Compound; Space group; System; Method; Remark; Result; measured
ordered W0.25Mo0.75S0.75Se1.25; No. 8; neutral molybdenum vacancy (next to 4 S and 2 Se), 24-atom cell; GFN1-xTB (tight binding); doubtful: it relaxed to a cell whose proportions differ from the given one's by over 8%; "calculated largest spacing between adjacent energy levels near the Fermi level 0.213 eV; calculated ε(lowest unoccupied) − ε(highest occupied) 0.213 eV"; -
AgInP2Se6; P-31c; -; HSE06+D3; -; V/N 25.0 A^3/atom; volume = 24.26 Å³/atom (diffraction)
FrNa2Cu3P2; No. 166; barium replacing francium, 1 in 4; r2SCAN+SOC; doubtful: it includes the strain energy of another functional's geometry; substitution energy E_sub -0.48 eV; -
Nb8Fe; No. 69; -; PBEsol+SOC; -; calculated electronic band gap 0.00 eV; -
(110)-oriented ZrTa2NbN4 surface; No. 99; 11.0 Å film; r²SCAN; doubtful; N(E) within ~0.2 eV of E_F 0.307 states/eV per atom; -
(110)-oriented MnRhSb surface; No. 216; 10.6 Å film; WC; -; work function 4.44 eV; -
Nb5WMn4; No. 123; -; HSE06; -; N(E) within ~0.2 eV of E_F 0.384 states/eV per atom; -
ScCuSe2; -; (110) film, about 11 Å thick (on the ordered crystal's own axes); HSE06; -; calculated electronic band gap 1.76 eV; -
ordered Ga0.5Al0.5P0.25As0.75; No. 42; tellurium replacing arsenic (site 1 of 2), 1 in 12; r²SCAN; -; "calculated largest spacing between adjacent energy levels near the Fermi level 1.523 eV; calculated ε(lowest unoccupied) − ε(highest occupied) 0.000 eV"; -
Au2SnSb2; No. 166; -; r²SCAN; -; "a-axis lattice constant 4.150 Å; unit cell dimension c 24.23 Å"; -
In2Ga2Al3N7; No. 8; boron replacing aluminum (site 3 of 3), 1 in 6; r²SCAN; -; substitution energy E_sub 2.89 eV; -
BaPtSnGe2; I4mm; neutral O interstitial, 25-atom cell; revTPSS; -; N(E) within ~0.4 eV of E_F 0.352 states/eV per atom; -
(101)-oriented rutile molybdenum dioxide surface; No. 136; 10.4 Å film; PBEsol+DMFT; -; calculated electronic band gap 0.00 eV; -
(001)-oriented Co2PtNi2 surface; No. 12; 8.1 Å film; HSEsol; doubtful: the run may have ended in a false, metastable or unconverged electronic or spin state; work function 4.04 eV; -
ZrRuCoAl; No. 44; -; PBEsol; -; V/N 14.3 A^3/atom; -
Sc3GeTe2; Fddd; (001) surface, 12.0 Å film; HSE06; -; work function 3.61 eV; -
K3InBr4; I4/mmm; -; r²SCAN; -; bulk modulus K 17 GPa; -
tetragonal barium yttrium tantalate; -; -; r²SCAN; -; "a-axis lattice constant 5.965 Å; unit cell dimension c 8.481 Å"; -
Sc3Zn4Al2; C2/m; -; PET-OMAD-S (machine-learned potential); -; V/N 17.2 A^3/atom; -
V4Cr; R-3m; -; HSEsol; -; calculated electronic band gap 0.00 eV; -
Mg4As3P5; P1; -; MACE-MPA-0 (machine-learned potential); -; formation energy from the elements -0.31 eV atom⁻¹; -
MgZr3Pt2PdAl2; Cm; neutral Al vacancy, 27-atom cell; PBEsol; -; N(E) within ~0.4 eV of E_F 0.629 states/eV per atom; -
Fe2P-type Pd2Ge; -; lead replacing palladium (11-fold site), 8.33% Pb; LDA; -; N(E) within ~0.4 eV of E_F 0.333 states/eV per atom; -
ordered Mg0.75Cd0.125Zn0.125O; No. 12; nitrogen replacing oxygen (site 3 of 4), 12.5% N; r²SCAN; -; "a-axis lattice constant 20.11 Å; unit-cell edge length b 3.021 Å; unit cell dimension c 5.266 Å; mean dopant–neighbour distance over the 6 closest atoms 2.183 Å; lattice volume change on a per-atom basis 1.009 %"; -